{"compound": "CuPt-ordered GaP0.5As0.5", "space_group": "R3m, rhombohedral", "method": "MACE-MPA-0 (machine-learned potential)", "formation energy per atom [eV/atom]": -0.39}
{"compound": "TiCrN2", "space_group": "P4/nmm", "system": "4 + 4 superlattice", "method": "DFT (PBEsol)", "remark": "not the ground state", "DOS near EF (about ±0.4 eV) [states/eV per atom]": 0.612, "spin polarization near EF [%]": 29.67, "maximum local spin moment [Bohr magnetons]": 1.932}
{"compound": "MoS2", "system": "sheet, two layers, parallel, S over a hollow", "method": "DFT-LDA", "remark": "doubtful", "EA [eV]": 4.25}
{"compound": "Lu", "space_group": "P63/mmc", "method": "MACE-MPA-0 (machine-learned potential)", "V/N [A^3/atom]": 29.1, "experiment": "volume 29.50 Å³/atom (diffraction)"}
{"compound": "Li2SrTaNbO7", "space_group": "I4mm, tetragonal", "system": "1/1 superlattice", "method": "SevenNet-l3i5 (machine-learned potential)", "V/N [A^3/atom]": 12.3}
{"compound": "ordered Cs0.5Rb0.5Br", "space_group": "P4/mmm, tetragonal", "system": "4/4 superlattice", "method": "DFT (PBE)", "remark": "doubtful: the result may have an error that comes from the set-up or the analysis", "mh* (harmonic average over directions) [m0]": 3.711}
{"compound": "SrPbBiTaO6", "space_group": "Amm2", "system": "2 + 2 superlattice", "method": "MACE-MPA-0 (machine-learned potential)", "V/N [A^3/atom]": 17.7}
{"compound": "Sn2Pb2Se2TeS", "space_group": "P4/mmm, tetragonal", "system": "1/1 superlattice", "method": "DFT (PBE)", "mass per unit volume [g cm⁻³]": 6.821, "average nearest-neighbor distance [Å]": 3.007, "unit-cell edge length a [Å]": 4.375, "c-axis lattice parameter [Å]": 12.33, "avg. distance from Te to its 6 NNs [Å]": 3.143, "avg. distance from S to its 6 NNs [Å]": 3.037}
{"compound": "RuCoNi", "space_group": "P3m1", "method": "DFT (PBE)", "formation energy per atom [eV/atom]": 0.16}
{"compound": "hafnium zirconium tin hydride (Hf2ZrSnH8)", "space_group": "R-3m, rhombohedral", "system": "2/2 superlattice", "method": "DFT (PBEsol)", "V/N [A^3/atom]": 9.9}
{"compound": "WS2", "system": "sheet, two layers, turned 180°, S over a hollow", "method": "DFT-LDA", "valence band maximum below the vacuum level [eV]": 5.20}
{"compound": "intermetallic FeCoPdNi", "space_group": "Pmmm, orthorhombic", "method": "DFT (PBEsol)", "unit-cell edge length a [Å]": 3.561, "unit cell dimension b [Å]": 3.581, "c-axis lattice parameter [Å]": 3.693, "mass per unit volume [g cm⁻³]": 9.868, "average nearest-neighbor distance [Å]": 2.525, "avg. distance from Fe to its 12 NNs [Å]": 2.554}